At the r2SCAN+U level, CrWF6 [C2/m] shows a density of 5.21 g/cm³ and an energy above competing phases of 14 meV/atom. According to r2SCAN, Cs$_2$TlAgF$_6$ [Fm$\bar{3}$m] has a theoretical least direct gap of 1.17 eV. At the PBE level, Ba$_3$Ti$_3$O$_{10}$ [P4/mmm] shows a net magnetic moment of 0.00 μB/atom. According to PBE, Ba2GdBiO6 [P21/c] has a volume of 16.6 Å³/atom. At the r2SCAN+rVV10 level, ordered Mg$_{0.5}$Cd$_{0.5}$Se [R3m] shows a formation energy of -1.08 eV/atom. According to r2SCAN, Eu$_2$HfO$_4$Cl$_2$ [I4/mmm] (remark: the magnetic order is undecided) has a largest atomic moment of 5.97 μB, a magnetisation of 0.00 T and a lead of parallel spins over the best other order of 0.0 meV per magnetic atom. According to r2SCAN, GdPt$_2$BeSi [I4mm] has a volume of 16.1 Å³/atom. According to r2SCAN, Li7Ni2Rh5B4 [Amm2] has a net magnetic moment of 0.00 μB/atom. At the r2SCAN level, LiAgIn$_2$Te$_4$ [P$\bar{4}$2c] shows a formation energy of -0.57 eV/atom. At the r2SCAN level, Zr$_2$VRe$_3$ [P6$_3$/mmc] shows a formation energy of -0.43 eV/atom. At the r2SCAN+rVV10 level, BiCd2I7 [R-3] shows a volume of 44.4 Å³/atom. At the r2SCAN+U level, AcFeMoO$_6$ [P4/nmm] shows a formation energy of -2.46 eV/atom. At the r2SCAN level, GdZr$_2$Ir$_3$Sb$_3$ [Imm2] shows a net magnetic moment of 0.84 μB/atom. According to HSE06, IrTeCl [P3m1] has a theoretical least direct gap of 2.51 eV. At the PBE level, PbB$_2$O$_4$ [C222] shows a density of 6.84 g/cm³, an energy above competing phases of 291 meV/atom and a cohesive energy of 5.79 eV/atom. When PbB2O4 (phase not stated) is measured, the density is 5.6 g/cm³ (293 K). According to r2SCAN, MnRhSi [Pnma] has a net magnetic moment of 1.28 μB/atom. According to HSE06+D3, MoS$_2$ [P6$_3$/mmc] has a net magnetic moment of 0.00 μB/atom. According to r2SCAN+rVV10, Cu2SiSe3 [Cc] has a density of 5.32 g/cm³, an energy above competing phases of 17 meV/atom and a cohesive energy of 3.87 eV/atom. In experiments on it, the density is 5.237 g/cm³ (β, monoclinic, X-ray density). According to PBE, AlCr$_3$O$_6$ [R3] has a net magnetic moment of 0.30 μB/atom. According to LAK, LiMgP [P$\bar{4}$3m] has a net magnetic moment of 0.00 μB/atom. According to PBE, CaPtSi [P2$_1$3] has a net magnetic moment of 0.00 μB/atom. According to r2SCAN, La$_5$CuGe$_3$ [P6$_3$/mcm] has a density of 6.44 g/cm³, an energy above competing phases of 109 meV/atom, a cohesive energy of 4.59 eV/atom and a states at Fermi level of 0.66 per eV per atom. At the HSE06 level, Ba$_2$MgBiSb [Cmc2$_1$] shows a theoretical least direct gap of 1.25 eV, a density of 5.31 g/cm³ and an energy above competing phases of 2 meV/atom. According to r2SCAN, LiUO$_3$ [Cmcm] has a volume of 11.8 Å³/atom. According to PBE, B19 WIr has a volume of 15.2 Å³/atom. When it is measured, the volume is 14.78 Å³/atom (diffraction). According to r2SCAN, Fe$_2$Ge [Pbcm] has a largest atomic moment of 2.39 μB and a magnetisation of 1.22 T. According to r2SCAN, YPd2Tl [Fm-3m] has a net magnetic moment of 0.00 μB/atom. At the HSE06 level, Rb$_3$YCl$_6$ [R$\bar{3}$c] (remark: without LO-TO splitting) shows a highest zone-center phonon frequency of 260 cm-1. At the r2SCAN+rVV10 level, Rb$_2$PdICl$_5$ [I4mm] shows a volume of 28.1 Å³/atom. According to r2SCAN+rVV10, WMoTe4 [P-6m2] has a formation energy of -0.19 eV/atom. According to PBE, MgTiN2 [Pnma] has a formation energy of -1.28 eV/atom. At the r2SCAN+D4 level, (SeOCl2)2(Cl2) [P-1] shows a static dielectric constant of 5.4.